Task: estimate the DFT (LDA) result for the F interstitial in hexagonal AlMo2Nb2C3 (space group No. 194).
Answer: interstitial fluorine binding energy 2.81 eV, lattice volume expansion due to a single fluorine interstitial 6.5 Å3 and change in total cell magnetisation on addition of one fluorine atom 0.00 μ_B

Q: What does DFT-HSE06 give for LiNbO3-type ZnGeO3?
A: The calculated Eg is 3.78 eV.

Q: What does DFT-r2SCAN give for a (011) slab of triclinic Ti7ZrCa32N32 (space group No. 1)?
A: The surface energy γ is 1.14 J/m².

Q: What does HSE06 with spin-orbit coupling where it matters, averaged at 300 K, over all directions give for orthorhombic Be2CdSe3 (space group No. 36) (carriers: holes)?
A: The avg. mh* at the HSE06 level is 0.67 m₀.

Task: estimate the DFT-r2SCAN result for Bi7MnGa16S32 (space group I4).
Answer: calculated density 4.42 g/cc, decomposition energy ΔEd (compound minus competing phases) 25 meV atom⁻¹ and cohesive energy 3.56 eV atom⁻¹

Experiment gives PbTiO3 (P4mm) a formation enthalpy of -1195 kJ/mol, or -2.4765 eV/atom (298 K).
Q: What does B3LYP give for tetragonal PbTiO3 (space group P4mm)?
A: The E_form is -2.54 eV atom⁻¹.

Q: What does DFT-r2SCAN give for cubic NiNb3 (space group No. 223)?
A: The compression modulus is 192 GPa.

Task: estimate the PBE0 result for Zr15WO32 (space group I-42m) (remark: the magnetic order is undecided).
Answer: largest atom-resolved magnetic moment 0.95 μ_B and saturation magnetization 0.04 T

Q: What does r2SCAN+rVV10 give for monoclinic In2GeSe (space group No. 11)?
A: The net magnetization is 0.00 μB per atom.

Task: estimate the RPA on RPBE's orbitals, for r2SCAN's lowest face result for tetragonal Al4Nb2Zr (space group No. 139).
Answer: RPA surface energy 2.07 J/m²

Task: estimate the DFT-HSE06 result for La2MgHfO6 (space group R-3).
Answer: E_form -3.43 eV atom⁻¹

Q: What does DFT-r2SCAN give for Sr3EuRhO6 (space group R-3c)?
A: The E_form is -2.65 eV atom⁻¹.

Task: estimate the DFT-PBEsol result for tetragonal BiZrMg (space group No. 129).
Answer: volume 23.9 Å³/atom

Q: What does r2SCAN+rVV10 give for trigonal In3BiTe2 (space group No. 156)?
A: The net magnetization is 0.00 μB per atom.

Task: estimate the DFT-r2SCAN result for triclinic Al8In3TlP12 (space group No. 1).
Answer: electronic dielectric permittivity εel (r2SCAN meta-GGA) 8.34

When RuSrO3 (Pnma) is measured, the shear modulus is 60.1 GPa (sound velocities) and the Young's modulus is 161 GPa (sound velocities).
Task: estimate the DFT-r2SCAN result for cubic RuSrO3.
Answer: shear modulus G 95 GPa and Young's modulus 244 GPa

Q: What does r2SCAN+rVV10 give for tetragonal Rb3TaO8 (space group No. 121)?
A: The proportion of the equilibrium crystal habit covered by {001} faces is 6.8 %.

Task: estimate the DD-RSH-CAM result for rhombohedral Hf4NdLa3O14 (space group No. 166) (remark: 4f levels left out).
Answer: calculated Eg 7.06 eV

Q: What does DFT-HSE06 give for monoclinic SnHgAg2Te2S2 (space group No. 5)?
A: The calculated Eg (direct) is 0.65 eV.

Task: estimate the DFT-r2SCAN result for Ca2Sn3O8 (space group C2/m).
Answer: compression modulus 122 GPa

Task: estimate the rev-vdW-DF2 result for t-Bi2Pt.
Answer: E_form -0.20 eV atom⁻¹

Q: What does DFT-r2SCAN give for orthorhombic SnNb (space group No. 62)?
A: The volume is 21.7 Å³/atom.

Task: estimate the DFT-r2SCAN result for the (010) surface of HfNbC (space group Pmn21).
Answer: surface energy γ 3.07 J/m²

Task: estimate the an estimate of Eu²⁺'s light (r2SCAN+U ΔSCF and a learned potential's force constants, scaled to measurement) result for hexagonal Sr3BO3As (space group No. 194).
Answer: Eu²⁺ 5d-4f PL energy (est.) 2.09 eV